Calculated properties

w-BN in P63mc | DFT (LDA) | calculated smallest direct gap: 8.270 eV [experiment: BN (hexagonal (h-BN), P63/mmc): smallest direct gap = 6.45 eV (film, doped, 300 K, photocurrent excitation spectroscopy)]
Ga2SeS in P63mc, +1% axial strain in the [1-100] direction | PBE+D3(BJ) | calculated smallest direct gap: 1.109 eV
Ge4SSe3 in Pm | PBE0 | calculated smallest direct gap: 2.312 eV
CsAgO in I4/mmm, on the lattice of RbAgO | RPBE | calculated smallest direct gap: 1.475 eV
alpha-MgLiP, -0.5% axial strain in the [110] direction | DFT-PBEsol | calculated smallest direct gap: 2.432 eV
AlGa2As3 in Imm2, under biaxial strain of +2% in the (001) plane | DFT-PBE | calculated smallest direct gap: 0.671 eV
ZrO2 in P42/nmc | GW (G₀W₀@PBE) | calculated smallest direct gap: 5.663 eV [experiment: ZrO2 (tetragonal, P42/nmc): smallest direct gap = 5.87 eV (film, nanostructure, 5 nm layers in Al2O3 nanolaminate, Al2O3 absorption subtracted, optical transmission and reflection)]
cubic tungsten(VI) oxide, under biaxial strain of +2% in the (001) plane | GW (G₀W₀@PBE) | calculated smallest direct gap: 1.746 eV [experiment: unstrained WO3 (P21/c): smallest direct gap = 3.5 eV (direct optical gap, photoelectrochemical)]